Simulation summary

BaMg4GeSb2 (P4/mmm) by HSEsol -> calculated least direct gap 0.69 eV, density 4.28 g/cm³, energy above competing phases 25 meV/atom
monoclinic Na5Cu3O6 (C2) by DFT-r2SCAN -> calculated least direct gap 0.50 eV
monoclinic Ca2HfTiO6 (P21/c) by DFT-HSE06 -> calculated least direct gap 4.64 eV
orthorhombic TaMn2Pt3Sb3 (Imm2) by DFT-r2SCAN -> calculated least direct gap 0.36 eV
monoclinic CsLiSO4 (P21/c) by r2SCAN0 -> calculated least direct gap 8.47 eV, density 3.50 g/cm³, energy above competing phases -19 meV/atom
rutile MnF2 (P42/mnm) by r2SCAN+U+rVV10 -> calculated least direct gap 3.60 eV; vs experiment: band gap 9.0 eV (rutile)
orthorhombic Na6Pt3H10 (Fmmm) by DFT-HSE06 -> calculated least direct gap 2.68 eV
CrHfTaO6 (P42nm) by DFT-PBE -> calculated least direct gap 1.29 eV
rhombohedral KVWBr6 (R3) by DFT-HSE06 -> calculated least direct gap 3.19 eV
2H-AuAlO2 (P63/mmc) by HSE06+D3 -> calculated least direct gap 2.50 eV, density 9.83 g/cm³, energy above competing phases 69 meV/atom
HfZrO2S2 (R3m) by DFT-HSE06 -> calculated least direct gap 2.58 eV
LiB2H6 (P2) by DFT-PBE -> calculated least direct gap 5.13 eV
hexagonal Na3P (P63/mmc) by DFT-HSE06 -> calculated least direct gap 1.10 eV, density 1.80 g/cm³, energy above competing phases -151 meV/atom; vs experiment: density 1.74 g/cm³ (hexagonal, calculated density)
NaCoS2 (C2/c) by DFT-HSE06 -> calculated least direct gap 1.96 eV
vacancy-ordered double perovskite Cs2HfCl6 by r2SCAN0 -> calculated least direct gap 6.68 eV, density 3.79 g/cm³, energy above competing phases -71 meV/atom; vs experiment: optical gap 5.6 eV (powder, photoluminescence excitation maximum of the intrinsic 375 nm emission), density 3.9 g/cm³ (single crystal)
Rb3MgH5 (I4/mcm) by DFT-PBE -> calculated least direct gap 3.08 eV
monoclinic CuCo2FeS4 (C2) by r2SCANh -> calculated least direct gap 1.46 eV, density 4.11 g/cm³
CdThBr6 (P-31c) by r2SCAN+D4 -> calculated least direct gap 3.92 eV
rhombohedral KNbCl6 (R3) by DFT-HSE06 -> calculated least direct gap 3.30 eV
MnTcO3 (Pnma) by DFT-HSE06 -> calculated least direct gap 2.08 eV, density 6.27 g/cm³
trigonal Si4B28O29S14 (P3) by r2SCAN+rVV10 -> calculated least direct gap 3.49 eV
monoclinic BaAlGeH (Cc) by DFT-HSE06 -> calculated least direct gap 1.05 eV, density 4.80 g/cm³
monoclinic LiLaSnP2 (P21/m) by DFT-r2SCAN -> calculated least direct gap 0.20 eV
monoclinic FrLu2BiSe6 (Cm) by HSE06+D3 -> calculated least direct gap 2.18 eV, density 7.22 g/cm³, energy above competing phases 52 meV/atom
CsK2AsO4 (I-42m) by DFT-HSE06 -> calculated least direct gap 5.24 eV, density 3.54 g/cm³, energy above competing phases 16 meV/atom
monoclinic Pd2SeS2Cl (C2/m) by DFT-HSE06 -> calculated least direct gap 1.35 eV
CrNbO4 (Imma) by DFT-HSE06 -> calculated least direct gap 3.07 eV, density 5.46 g/cm³; vs experiment: CrNbO4 (alloy, P42/mnm): band gap 2.39 eV (UV-vis diffuse reflectance)
elpasolite Cs2NaBiF6 (Fm-3m) by DFT-HSE06 -> calculated least direct gap 6.62 eV, calculated band gap with spin-orbit coupling 5.23 eV, density 5.13 g/cm³, energy above competing phases -13 meV/atom
trigonal Mg2FeH6 (P-3m1) by DFT-HSE06 -> calculated least direct gap 3.56 eV
1T-HfS2 by DFT-HSE06 -> calculated least direct gap 2.81 eV
Al4B6O15 (R3) by r2SCAN0 -> calculated least direct gap 9.15 eV, density 2.85 g/cm³, energy above competing phases -7 meV/atom
orthorhombic Cs2PdSb2 (Cmcm) by HSEsol -> calculated least direct gap 1.52 eV, density 4.98 g/cm³, energy above competing phases 15 meV/atom